Crystal, Space group, System, Functional, Remark, ω_max(Γ) [cm-1], lab value
ordered Cd0.5Zn0.5Te, P3m1, under uniaxial strain of +0.75% in the [11-20] direction, PET-MAD-S 1.6 (machine-learned potential), without LO-TO splitting, 174, -
zinc blende cadmium sulfide, -, +0.75% isotropic strain within the (111) plane, DFT (PBE), without LO-TO splitting, 213, "CdS (F-43m): highest zone-centre phonon 246 cm⁻¹ (film, 4.1 nm, 100 K, in situ resonant Raman)"
Ta2O5 (tantalum pentoxide), Cmmm, under uniaxial strain of -1.5% in the [100] direction, PET-OMAD-S (machine-learned potential), without LO-TO splitting, 838, -
potarite (HgPd), P4/mmm, +4.5% isotropic strain within the (001) plane, PET-OMat-S (machine-learned potential), without LO-TO splitting, 137, -
ordered Sn0.25Ge0.375Si0.375, P3m1, at a pressure of 2 GPa, GFN1-xTB (tight binding), without LO-TO splitting, 444, -
rock salt tin antimonide, -, -, PW91, without LO-TO splitting, 72, -
Nb2CN, R-3m, under uniaxial strain of -0.8% in the [0001] direction, PET-MAD-S 1.6 (machine-learned potential), without LO-TO splitting, 617, -
ZnAgCd2, Fm-3m, -, DFT (r2SCAN), without LO-TO splitting, 128, -
HfTaFe4, P63mc, -, PET-OMat-S (machine-learned potential), without LO-TO splitting, 332, -
tetragonal BaTiO3, P4mm, -, DFT-LDA, without LO-TO splitting, 499, "highest zone-centre phonon 519 cm⁻¹ (polycrystal, Raman)"
B2NP, R3m, -0.8% isotropic strain within the (0001) plane, GFN1-xTB (tight binding), without LO-TO splitting, 961, -
InSb (indium antimonide), P4/mmm, at a pressure of 1 GPa, PET-MAD-S 1.6 (machine-learned potential), without LO-TO splitting, 131, "InSb (zincblende, F-43m) at ambient pressure: highest zone-centre phonon 179.6 cm⁻¹ (300 K, polarized micro-Raman)"
Hf4NiCo3, Im-3m, -, PET-OMat-S (machine-learned potential), without LO-TO splitting, 161, -
Na2S (sodium sulfide), P63/mmc, -, DFT (PBEsol), without LO-TO splitting, 273, -
2H-silver cobalt oxide, P63/mmc, +0.75% isotropic strain within the (0001) plane, SevenNet-0 (machine-learned potential), without LO-TO splitting, 518, -
W2S3Se, Pmm2, -, GFN1-xTB (tight binding), without LO-TO splitting, 444, -
GeS2 (germanium disulfide), -, "free-standing 2D crystal, biaxial strain ε_∥ = -0.8%", DFT (PBEsol), without LO-TO splitting, 470, -
BN (boron nitride), Fmm2, -, rev-vdW-DF2, without LO-TO splitting, 1342, "BN (hexagonal, AA' stacking, P63/mmc): highest zone-centre phonon 1367 cm⁻¹ (infrared spectroscopy)"
ordered In0.25Ga0.25Al0.5Sb, Pm, -, PET-OMAD-S (machine-learned potential), without LO-TO splitting, 315, -
w-aluminum nitride, -, +0.8% isotropic strain within the (10-10) plane, DFT (PBEsol), without LO-TO splitting, 706, "AlN (F-43m): highest zone-centre phonon 646 cm⁻¹ (film, infrared spectroscopic ellipsometry)"
hcp Ru, P63/mmc, -, WC, without LO-TO splitting, 272, -
Co4MoAl, F-43m, -, PET-OMat-S (machine-learned potential), without LO-TO splitting, 414, -
cubic BaZrO3, Pm-3m, -1.2% biaxial strain in the (110) plane, PET-MAD-S 1.6+D3(BJ) (machine-learned potential), without LO-TO splitting, 534, "unstrained BaZrO3 (cubic perovskite, Pm-3m): highest zone-centre phonon 516 cm⁻¹ (single crystal, infrared reflectivity with Kramers-Kronig analysis)"
zinc blende ZnTe, -, "+2.4% equibiaxial strain in (001), other strain components zero", revPBE+D3(BJ), without LO-TO splitting, 176, "unstrained ZnTe (zinc blende, F-43m): highest zone-centre phonon 177 cm⁻¹ (single crystal, 300 K, off-resonance Raman)"